Simulation summary

| crystal | space group | method | mean atomic volume [Å³/atom] | experimental value |
|---|---|---|---|---|
| hexagonal Zr3O | #182 | DFT-r2SCAN | 18 | Zr3O (R-3c): volume 17.83 Å³/atom (diffraction) |
| rhombohedral CsRbV2Cl8 | #148 | r²SCAN+U+rVV10 | 32 | - |